DFT results

Q: What does PBE give for sodium cobalt ruthenium oxide (Na2CoRuO4) (#12) (+0.8% biaxial strain in the (100) plane)?
A: The a is 10.89 Å, the cell length b is 3.052 Å, the c-axis lattice parameter is 5.340 Å, the crystallographic density Dx is 5.121 g/cc, the mean NN distance is 2.136 Å and the minimum distance from Co to its nearest neighbors is 2.094 Å.

Task: estimate the r2SCAN result for HfAg5Sn2 (Pmm2) (-1% biaxial strain in the (100) plane).
Answer: a 4.752 Å, cell length b 5.832 Å, c-axis lattice parameter 5.555 Å, crystallographic density Dx 10.30 g/cc, mean NN distance 2.900 Å and minimum distance from Hf to its nearest neighbors 2.932 Å

Q: What does r²SCAN+D3(BJ) give for Mo2VReS8 (Pmm2)?
A: The a is 3.183 Å, the cell length b is 11.87 Å, the c-axis lattice parameter is 5.489 Å, the crystallographic density Dx is 5.487 g/cc, the mean NN distance is 2.366 Å and the minimum distance from Mo to its nearest neighbors is 2.383 Å.

Q: What does r2SCAN give for intermetallic LaHg2 (#191) (-3% biaxial strain in the (0001) plane)?
A: The a is 4.866 Å, the c-axis lattice parameter is 3.852 Å, the crystallographic density Dx is 11.35 g/cc, the mean NN distance is 3.008 Å, the minimum distance from La to its nearest neighbors is 3.406 Å and the d_max from La to its first coordination shell is 3.852 Å.
Experimentally, unstrained LaHg2 (C32, P6/mmm) has a = 4.95, c = 3.63 Å.

Task: estimate the PBE+D3(BJ) result for TiSnS3Se (#156).
Answer: a 3.554 Å, c-axis lattice parameter 11.53 Å, crystallographic density Dx 4.498 g/cc, mean NN distance 2.516 Å, minimum distance from Se to its nearest neighbors 2.591 Å and d_max from Se to its first coordination shell 2.591 Å

Task: estimate the PBEsol result for Ti3VO8 (Cm) (+2% biaxial strain in the (001) plane).
Answer: a 12.33 Å, cell length b 3.788 Å, c-axis lattice parameter 6.416 Å, crystallographic density Dx 3.744 g/cc, mean NN distance 1.851 Å and minimum distance from V to its nearest neighbors 1.795 Å

Q: What does PBEsol give for Mg4CdO5 (Immm) (at 4 GPa)?
A: The a is 3.015 Å, the cell length b is 4.324 Å, the c-axis lattice parameter is 15.27 Å, the crystallographic density Dx is 4.834 g/cc, the mean NN distance is 2.086 Å and the minimum distance from Mg to its nearest neighbors is 2.043 Å.

Q: What does PBEsol give for Hg3Zn2SeTe4 (#160) (-0.5% biaxial strain in the (0001) plane)?
A: The a is 4.397 Å, the c-axis lattice parameter is 54.60 Å, the crystallographic density Dx is 7.203 g/cc, the mean NN distance is 2.671 Å, the minimum distance from Te to its nearest neighbors is 2.618 Å and the d_max from Te to its first coordination shell is 2.786 Å.

Q: What does PBEsol give for Ge6TeSe5 (Cm)?
A: The a is 7.028 Å, the cell length b is 11.88 Å, the c-axis lattice parameter is 6.856 Å, the crystallographic density Dx is 5.882 g/cc, the mean NN distance is 2.672 Å and the angle between the a and c axes of the conventional cell is 109.0 degrees.

Task: estimate the PBEsol result for lead oxide (Pb2O3) (#63) (-1% uniaxial strain along [100]).
Answer: a 3.318 Å, cell length b 11.11 Å, c-axis lattice parameter 8.172 Å, crystallographic density Dx 10.19 g/cc, mean NN distance 2.242 Å and minimum distance from Pb to its nearest neighbors 2.206 Å
When unstrained Pb2O3 (P21/c) is measured, the density is 10.05 g/cm³ (298 K).

Task: estimate the rev-vdW-DF2 result for hexagonal BN.
Answer: a 2.512 Å, c-axis lattice parameter 6.584 Å, crystallographic density Dx 2.291 g/cc and mean NN distance 1.450 Å
As measured, it has a = 2.5, c = 6.66 Å (hexagonal, 298 K) and a density of 2.25 g/cm³ (layered, graphite-like).

Q: What does PBE give for Ga2PSb (#160) (-1.2% biaxial strain in the (11-20) plane)?
A: The a is 4.119 Å, the c-axis lattice parameter is 40.20 Å, the crystallographic density Dx is 4.880 g/cc, the mean NN distance is 2.463 Å, the minimum distance from Ga to its nearest neighbors is 2.357 Å and the d_max from Ga to its first coordination shell is 2.666 Å.

Task: estimate the PBE result for TaNb2TiCo8 (P3m1) (+1% uniaxial strain along [0001]).
Answer: a 4.741 Å, c-axis lattice parameter 7.779 Å, crystallographic density Dx 9.718 g/cc, mean NN distance 2.489 Å, minimum distance from Ti to its nearest neighbors 2.772 Å and d_max from Ti to its first coordination shell 2.903 Å

Task: estimate the PBEsol result for magnesium scandium gallium oxide (MgScGaO4) (#160) (+0.8% biaxial strain in the (0001) plane).
Answer: a 3.326 Å, c-axis lattice parameter 24.85 Å, crystallographic density Dx 4.248 g/cc, mean NN distance 1.976 Å, minimum distance from Ga to its nearest neighbors 1.919 Å and d_max from Ga to its first coordination shell 1.962 Å

Q: What does r²SCAN+D3(BJ) give for moschelite (HgI) (at 1 GPa)?
A: The a is 4.811 Å, the c-axis lattice parameter is 11.75 Å, the crystallographic density Dx is 8.001 g/cc, the mean NN distance is 2.700 Å, the minimum distance from Hg to its nearest neighbors is 2.622 Å and the d_max from Hg to its first coordination shell is 2.779 Å.
As measured, HgI (tetragonal, I4/mmm) at ambient pressure has a density of 7.7 g/cm³. As measured, HgI (I4/mmm) at ambient pressure has a = 4.933, c = 11.633 Å (diffraction).

Task: estimate the PBE result for an atomically thin sheet of Bi2ScIn3Sb2Te12.
Answer: a 8.657 Å, cell length b 14.97 Å, mean NN distance 2.963 Å, thickness t measured between outermost atomic centres 7.316 Å, minimum distance from In to its nearest neighbors 2.909 Å and d_max from In to its first coordination shell 3.280 Å